First-principles data

crystal; space group; system; functional; remark; result; experimental value
AlInPSb; R3m, No. 160; -; PET-MAD-S 1.6 (machine-learned potential); -; "directionally averaged lattice thermal conductivity κL at 300 K 13.41 W/(m K); κL perpendicular to c at 300 K 14.68 W/(m K); κph ∥ c at 300 K 10.87 W/(m K); average lattice thermal conductivity of the isotopically pure crystal at 300 K 13.46 W/(m K)"; -
Zn3CdSeTe3; R3m, No. 160; -; PBEsol; -; K0 50 GPa; -
Sr4AgAu3Bi4; Cm; -; r2SCAN; -; "density of states N(E) averaged over approximately EF ± 0.4 eV 0.072 states/eV per atom; mixing energy relative to SrAuBi and SrAgBi in the P63mc structure 1.899 meV atom⁻¹"; -
SrThRbCsS4; P2/m, No. 10; -; MACE-MPA-0 (machine-learned potential); without LO-TO splitting; maximum zone-center phonon frequency (no LO-TO splitting) 271 cm^-1; -
ZnSbP; P3m1, No. 156; at the lattice parameters of HgSbP; r2SCAN+rVV10; without LO-TO splitting; maximum zone-center phonon frequency (no LO-TO splitting) 254 cm^-1; -
Li3Fr2Cl5; C2/m, No. 12; -; PBEsol; -; average volume per atom 26.7 Å³/atom; -
GeS2; Pnnm, No. 58; -; PET-MAD-S 1.6 (machine-learned potential); -; average volume per atom 21.9 Å³/atom; GeS2 (I-42d): volume 22.88 Å³/atom (diffraction)
ordered Ca2Se0.5S2.5; Cm, No. 8; -; PBEsol; -; low-frequency dielectric constant 28.1; -